| crystal | space group | case | lab value | method | remark | result |
|---|---|---|---|---|---|---|
| Ti2CSn MAX phase | - | biaxial ε∥ = +1.6%, (0001) plane | - | r²SCAN | - | average DOS within approximately ±0.2 eV of the Fermi level 0.445 states/eV per atom; E_strained − E_unstrained 7.564 meV atom⁻¹; ⟨σ∥⟩ (tension positive) 4.972 GPa |
| Sn3Ge6Si | R3m | +1% biaxial strain in the (0001) plane, other dimensions held | - | TPSS | - | average DOS within approximately ±0.2 eV of the Fermi level 0.044 states/eV per atom |
| Nb5CN4 | P-6m2, #187 | - | - | GGA-PBEsol | - | average DOS within approximately ±0.2 eV of the Fermi level 0.297 states/eV per atom |
| LiInO2 (lithium indium oxide) | P4/mmm, #123 | - | - | r2SCAN+D3(BJ) | - | average DOS within approximately ±0.2 eV of the Fermi level 0.068 states/eV per atom |
| HfTi2NbN4 (hafnium titanium niobium nitride) | P2/m, #10 | - | - | LDA | - | average DOS within approximately ±0.2 eV of the Fermi level 0.434 states/eV per atom |
| intermetallic WNi | P4/mmm, #123 | biaxial ε∥ = -0.8%, (001) plane | - | GGA-PBEsol | - | average DOS within approximately ±0.2 eV of the Fermi level 0.928 states/eV per atom; average vF 4.258 10⁵ m/s; E_strained − E_unstrained 2.225 meV atom⁻¹; ⟨σ∥⟩ (tension positive) -3.018 GPa |
| ZrTiGe2 | R-3m | -0.8% uniaxial strain along [0001] | - | rev-vdW-DF2 | - | average DOS within approximately ±0.2 eV of the Fermi level 0.262 states/eV per atom; E_strained − E_unstrained 0.083 meV atom⁻¹; longitudinal stress in uniaxial tension (+) or compression (−) -0.306 GPa |
| La2MnVO6 (lanthanum manganese vanadium oxide) | Fm-3m, #225 | - | - | GGA-PBEsol | not the ground state; doubtful | average DOS within approximately ±0.2 eV of the Fermi level 0.530 states/eV per atom; electron spin polarization in an energy window around EF -18.50 %; maximum local spin moment 3.259 μB |
| LaYTe6 (lanthanum yttrium telluride) | Amm2, #38 | - | - | GGA-PBEsol | - | average DOS within approximately ±0.2 eV of the Fermi level 0.250 states/eV per atom |
| tetragonal perovskite SrRuO3 | I4/mcm, #140 | ε_biax = +2.4% in the (001) plane, all other strains zero | unstrained SrRuO3 (Pnma): ordered moment = 1.4 μB (for Ru, neutron powder diffraction) | vdW-DF-cx | - | average DOS within approximately ±0.2 eV of the Fermi level 0.618 states/eV per atom; electron spin polarization in an energy window around EF -20.96 %; maximum local spin moment 1.095 μB |
| intermetallic PtAl2 | I4/mmm, #139 | biaxial ε∥ = -1%, (001) plane | - | GGA-PBEsol | - | average DOS within approximately ±0.2 eV of the Fermi level 0.236 states/eV per atom; average vF 9.635 10⁵ m/s |
| In4GaAsSb4 | R-3m, #166 | 1 GPa | - | GGA-PBEsol | - | average DOS within approximately ±0.2 eV of the Fermi level 0.573 states/eV per atom |
| V2O2Se | I41md | - | - | WC | - | average DOS within approximately ±0.2 eV of the Fermi level 0.804 states/eV per atom; electron spin polarization in an energy window around EF 35.19 %; maximum local spin moment 1.131 μB |
| Pb | Im-3m | - | - | GGA-PBEsol | - | average DOS within approximately ±0.2 eV of the Fermi level 0.580 states/eV per atom; average vF 13.41 10⁵ m/s |
| intermetallic RhPd | P4/mmm, #123 | under uniaxial strain of -1.2% in the [110] direction | - | rVV10 | - | average DOS within approximately ±0.2 eV of the Fermi level 1.784 states/eV per atom; average vF 3.520 10⁵ m/s |
| PbRhAs2 (lead rhodium arsenide) | R3m, #160 | 4 GPa | - | GGA-PBE | doubtful: it relaxed to a cell whose proportions differ from the given one's by over 8% | average DOS within approximately ±0.2 eV of the Fermi level 0.604 states/eV per atom |
| intermetallic Mn2NiZn | P4/mmm, #123 | - | - | GGA-PBE | - | average DOS within approximately ±0.2 eV of the Fermi level 0.716 states/eV per atom; average vF 3.311 10⁵ m/s; electron spin polarization in an energy window around EF -45.07 %; maximum local spin moment 3.389 μB |
| CuBiOTe | P4/nmm, #129 | - | - | GGA-PBEsol | doubtful | average DOS within approximately ±0.2 eV of the Fermi level 0.106 states/eV per atom |
| Fe3Co3Si2 | R3m | +1% biaxial strain in the (0001) plane | - | GGA-PBEsol | - | average DOS within approximately ±0.2 eV of the Fermi level 0.443 states/eV per atom; electron spin polarization in an energy window around EF -0.31 %; maximum local spin moment 2.689 μB |
| intermetallic BaZn | Pm-3m, #221 | - | - | LDA | - | average DOS within approximately ±0.2 eV of the Fermi level 0.735 states/eV per atom; average vF 6.343 10⁵ m/s; direction-averaged ωp 5.090 eV; bulk resistivity × MFP, directional mean 12.86 10⁻¹⁶ Ω m² |
| Heusler VCo2Si | - | - | - | vdW-DF-cx | - | average DOS within approximately ±0.2 eV of the Fermi level 1.230 states/eV per atom; average vF 1.782 10⁵ m/s; electron spin polarization in an energy window around EF 3.27 %; maximum local spin moment 0.919 μB |
| intermetallic YPtAl | P-62m, #189 | constrained to the YPtIn lattice | - | LAK | - | average DOS within approximately ±0.2 eV of the Fermi level 0.693 states/eV per atom |
| intermetallic AuZn | Fd-3m, #227 | - | - | LDA (VWN) | - | average DOS within approximately ±0.2 eV of the Fermi level 0.247 states/eV per atom; average vF 14.14 10⁵ m/s |
| HfMoS4 | P-6m2 | -1.5% biaxial strain in the (0001) plane, other dimensions held | - | vdW-DF-C09 | doubtful | average DOS within approximately ±0.2 eV of the Fermi level 0.129 states/eV per atom |
| Cu3Au-type Pt3In | - | - | - | LDA | doubtful | average DOS within approximately ±0.2 eV of the Fermi level 0.719 states/eV per atom; average vF 4.059 10⁵ m/s |
| Li2Cu2MoS4 (lithium copper molybdenum sulfide) | I-42m, #121 | - | - | GGA-PBE | - | average DOS within approximately ±0.2 eV of the Fermi level 0.323 states/eV per atom; electron spin polarization in an energy window around EF 79.82 % |
| α-Sr2VO4 | I4/mmm | - | - | GGA-PBE | - | average DOS within approximately ±0.2 eV of the Fermi level 0.339 states/eV per atom; electron spin polarization in an energy window around EF 83.43 %; maximum local spin moment 0.768 μB |
| Hf3TiC4 | Pmmm | +2% biaxial strain in the (001) plane, other dimensions held | - | GGA-PBEsol | - | average DOS within approximately ±0.2 eV of the Fermi level 0.149 states/eV per atom; E_strained − E_unstrained 17.48 meV atom⁻¹; ⟨σ∥⟩ (tension positive) 11.57 GPa |
| IrO2 (iridium oxide) | P42/mnm, #136 | - | - | LDA | - | average DOS within approximately ±0.2 eV of the Fermi level 0.474 states/eV per atom |
| IrPt3Si4 | Pm | +1.2% biaxial strain in the (010) plane | - | r²SCAN | - | average DOS within approximately ±0.2 eV of the Fermi level 0.224 states/eV per atom; E_strained − E_unstrained 3.841 meV atom⁻¹; ⟨σ∥⟩ (tension positive) 3.506 GPa |
| Li2ZrMoO4 (lithium zirconium molybdenum oxide) | P-6m2, #187 | biaxial ε∥ = -3%, (0001) plane | - | GGA-PBEsol | - | average DOS within approximately ±0.2 eV of the Fermi level 0.559 states/eV per atom; E_strained − E_unstrained 20.04 meV atom⁻¹ |
| MnFe7N2 (manganese iron nitride) | P4/mmm, #123 | - | - | vdW-DF-cx | - | average DOS within approximately ±0.2 eV of the Fermi level 1.097 states/eV per atom; electron spin polarization in an energy window around EF -36.23 %; maximum local spin moment 3.585 μB |